First-principles data

Task: estimate the DFT-HSE06 result for Pb6STe5 (C2/m) (+2% isotropic strain within the (010) plane).
Answer: computed lowest direct band-gap energy E_dir 1.170 eV

Q: What does revPBE0 give for LiLa2TaO6 (P21/c) (at 6 GPa) (remark: doubtful: the step to a band edge, which was taken from another method's bands, may not hold here)?
A: The computed lowest direct band-gap energy E_dir is 6.510 eV.

Q: What does mBEEF give for Pd2TiO6 (P-31m)?
A: The computed lowest direct band-gap energy E_dir is 1.349 eV.

Task: estimate the LC-ωPBE result for CoBaNaH6 (F-43m).
Answer: computed lowest direct band-gap energy E_dir 9.702 eV

Q: What does HSE06+D3(BJ) give for In3Se2S (P3m1) (external pressure of 3 GPa)?
A: The computed lowest direct band-gap energy E_dir is 1.454 eV.

Task: estimate the HSE06+D3(BJ) result for C6H8N2O2 (P21/c) (at 4 GPa).
Answer: computed lowest direct band-gap energy E_dir 3.175 eV and hole conductivity effective mass (directional harmonic mean) 1.896 m₀

Task: estimate the TPSSh result for Na3Ba3As2Bi (P-62m) (external pressure of 3 GPa).
Answer: computed lowest direct band-gap energy E_dir 1.288 eV

Task: estimate the Hartree-Fock result for As2S2Se (R-3m) (-0.75% isotropic strain within the (0001) plane).
Answer: computed lowest direct band-gap energy E_dir 5.988 eV

Q: What does DFT-HSE06 give for HgPbBaO2Cl2 (Cm) (in the BaPbHgO2Br2 lattice)?
A: The computed lowest direct band-gap energy E_dir is 4.300 eV.

Q: What does M06-HF give for InSCl (R3m)?
A: The computed lowest direct band-gap energy E_dir is 8.336 eV.

Q: What does HSEsol give for a two-dimensional (2D) nanosheet of GeBiSbTe4 (under an in-plane biaxial strain of +1.2%)?
A: The computed lowest direct band-gap energy E_dir is 0.661 eV.

Experimentally, unstrained MoS2 (2H, P63/mmc) has a hole mass of 0.8 m_e (in the basal plane, 20 K, ARPES).
Task: estimate the HSE06+D3 result for 3R-MoS2 (R3m) ([11-20]–[0001] shear strain: +4.5%).
Answer: computed lowest direct band-gap energy E_dir 2.272 eV, hole conductivity effective mass (directional harmonic mean) 0.712 m₀, strain energy per atom 1.080 meV atom⁻¹ and shearing stress 0.569 GPa

In experiments on SiO2 (P42/mnm), the optical gap is 8.75 eV (single crystal, 290 K, optical absorption threshold).
Q: What does GW (G0W0@HSE06) give for stishovite (SiO2)?
A: The computed lowest direct band-gap energy E_dir is 8.931 eV.

Task: estimate the DFT-HSE06 result for Si3GeC2 (Cmc21) (-0.5% uniaxial strain along [100]).
Answer: computed lowest direct band-gap energy E_dir 2.107 eV, hole conductivity effective mass (directional harmonic mean) 0.555 m₀, strain energy per atom 0.354 meV atom⁻¹ and uniaxial tensile stress (negative in compression) -1.673 GPa

Task: estimate the DSH result for ordered MgSn0.5Si0.5N2 (I-4).
Answer: computed lowest direct band-gap energy E_dir 4.370 eV

Q: What does DD-r²SCANH give for perovskite CdCsF3?
A: The computed lowest direct band-gap energy E_dir is 9.131 eV and the median of the optical transition energies is 17.92 eV.